r2SCAN run on Ba2TaO4 in No. 139 finished: bulk modulus B = 124 GPa
r2SCAN run on UTcC2 in No. 62 finished: bulk modulus B = 258 GPa
r2SCAN run on LiAgO in No. 139 finished: bulk modulus B = 73 GPa
r2SCAN+U run on Mg3FeSi2O8 in Pmc21 finished: bulk modulus B = 135 GPa [measured: Mg1.5Fe0.5SiO4 (alloy, wadsleyite, Imma): bulk modulus 173 GPa (298 K, isothermal)]
r2SCAN+U run on CsCrV2O7 in No. 13 finished: bulk modulus B = 69 GPa
r2SCAN run on CaMg4Zn in Pmma finished: bulk modulus B = 37 GPa
r2SCAN run on Sr2Pb3O8 in No. 186 finished: bulk modulus B = 88 GPa
r2SCAN+rVV10 run on Y5AuTe4 in No. 87 finished: bulk modulus B = 62 GPa
r2SCAN run on Pr3TiSb5 in No. 193 finished: bulk modulus B = 65 GPa
r2SCAN run on Sr4SnN4 in No. 2 finished: bulk modulus B = 74 GPa
r2SCAN+rVV10 run on Ba3In2P4 in No. 15 finished: bulk modulus B = 46 GPa
r2SCAN run on FeCoSi in No. 12 finished: bulk modulus B = 222 GPa
r2SCAN+U run on CaLaMnWO6 in No. 7 finished: bulk modulus B = 150 GPa
r2SCAN+U run on Li5VSi2O8 in No. 4 finished: bulk modulus B = 78 GPa
r2SCAN run on Pd2Sn in Pnma finished: bulk modulus B = 144 GPa
r2SCAN run on Na2UO4 in No. 55 finished: bulk modulus B = 65 GPa
r2SCAN run on Fe2Pt in I4/mmm finished: bulk modulus B = 197 GPa
r2SCAN+rVV10 run on Sb2S3 in No. 14 finished: bulk modulus B = 20 GPa [measured: Sb2S3 (Pnma): bulk modulus 27.2 GPa (300 K, synchrotron powder XRD)]
r2SCAN run on TaRhSn in No. 216 finished: bulk modulus B = 181 GPa
r2SCAN run on CsLa2CuSe4 in No. 63 finished: bulk modulus B = 43 GPa
r2SCAN+rVV10 run on NiP in No. 61 finished: bulk modulus B = 169 GPa
r2SCAN run on LiAu3Sn4 in P63mc finished: bulk modulus B = 72 GPa
r2SCAN+rVV10 run on AgGaSnS4 in No. 82 finished: bulk modulus B = 38 GPa
r2SCAN+rVV10 run on BiSc4Te3 in I4/mmm finished: bulk modulus B = 69 GPa
r2SCAN run on LaTa4O12 in No. 229 finished: bulk modulus B = 215 GPa
r2SCAN+rVV10 run on Zr3WN6 in No. 36 finished: bulk modulus B = 195 GPa
r2SCAN run on VWNi6 in No. 123 finished: bulk modulus B = 248 GPa
r2SCAN+D4 run on α-GeSe in No. 62 finished: bulk modulus B = 26 GPa [measured: bulk modulus 37.9 GPa]
r2SCAN+rVV10 run on K4ZnBi2 in No. 166 finished: bulk modulus B = 13 GPa
r2SCAN+U run on ilmenite-type MgMnO3 finished: bulk modulus B = 182 GPa
r2SCAN+U run on Na3Co2AlO6 in No. 12 finished: bulk modulus B = 156 GPa
r2SCAN run on SrSn2O5 in Pbam finished: bulk modulus B = 119 GPa